First-principles data

Task: estimate the r²SCAN+rVV10 result for α-OSn in P4/nmm (+3.6% equibiaxial strain in (001)) (remark: without LO-TO splitting).
Answer: maximum zone-center phonon frequency (no LO-TO splitting) 415 cm-1

Q: What does PBEsol give for HfZrN2 in P4/mmm (+2% biaxial strain in the (001) plane) (remark: without LO-TO splitting)?
A: The maximum zone-center phonon frequency (no LO-TO splitting) is 526 cm-1.

Task: estimate the EAM (force field) result for orthorhombic TaW in Cmmm (+2.4% equibiaxial strain in (001)) (remark: without LO-TO splitting).
Answer: maximum zone-center phonon frequency (no LO-TO splitting) 199 cm-1

In the lab, BaSi2 (orthorhombic, Pnma) shows a highest zone-centre phonon of 486 cm⁻¹ (film, Raman microscopy).
Q: What does MACE-MPA-0 (machine-learned potential) give for trigonal BaSi2 in P-3m1 (with the lattice vectors of CaSi2) (remark: without LO-TO splitting)?
A: The maximum zone-center phonon frequency (no LO-TO splitting) is 487 cm-1.

Task: estimate the LDA result for hexagonal NiTe (-0.5% equibiaxial strain in (0001)) (remark: without LO-TO splitting).
Answer: maximum zone-center phonon frequency (no LO-TO splitting) 212 cm-1

Q: What does PBE+D3(BJ) give for a nanosheet of InSe (remark: without LO-TO splitting)?
A: The maximum zone-center phonon frequency (no LO-TO splitting) is 226 cm-1.

Task: estimate the PBEsol result for SrCaTi2O6 in I-42m (remark: without LO-TO splitting).
Answer: maximum zone-center phonon frequency (no LO-TO splitting) 817 cm-1

Q: What does PBE+D3(BJ) give for 1T-SnSe2 in P-3m1 (remark: without LO-TO splitting)?
A: The maximum zone-center phonon frequency (no LO-TO splitting) is 241 cm-1.

Task: estimate the r2SCAN result for Ga6PAs2Sb3 in P3m1 (on the lattice of In6PAs2Sb3) (remark: without LO-TO splitting).
Answer: maximum zone-center phonon frequency (no LO-TO splitting) 281 cm-1

Q: What does PBE give for cubic Mg4O8SiSn in F-43m (+1.5% equibiaxial strain in (001)) (remark: without LO-TO splitting)?
A: The maximum zone-center phonon frequency (no LO-TO splitting) is 742 cm-1.

Task: estimate the GFN1-xTB (tight binding) result for monoclinic AlGa3In2N6 in Cm (remark: without LO-TO splitting).
Answer: maximum zone-center phonon frequency (no LO-TO splitting) 511 cm-1

Q: What does MACE-MPA-0 (machine-learned potential) give for TiSi2C2Sn in Imm2 (remark: without LO-TO splitting)?
A: The maximum zone-center phonon frequency (no LO-TO splitting) is 654 cm-1.

Q: What does PET-OMat-S (machine-learned potential) give for orthorhombic ordered Sn0.5Ge0.25Si0.25 in Pmm2 ((001) biaxial strain, ε∥ = +2%, ε⊥ = 0) (remark: without LO-TO splitting)?
A: The maximum zone-center phonon frequency (no LO-TO splitting) is 309 cm-1.

Task: estimate the PBEsol result for orthorhombic ordered Ga0.25Al0.75As in Amm2 (remark: without LO-TO splitting).
Answer: maximum zone-center phonon frequency (no LO-TO splitting) 376 cm-1

Q: What does r2SCAN give for cubic Co2Zr in Fd-3m (remark: without LO-TO splitting)?
A: The maximum zone-center phonon frequency (no LO-TO splitting) is 305 cm-1.

Q: What does PET-MAD-S 1.6 (machine-learned potential) give for tetragonal ordered In0.5Al0.5Sb in P-4m2 (remark: without LO-TO splitting)?
A: The maximum zone-center phonon frequency (no LO-TO splitting) is 308 cm-1.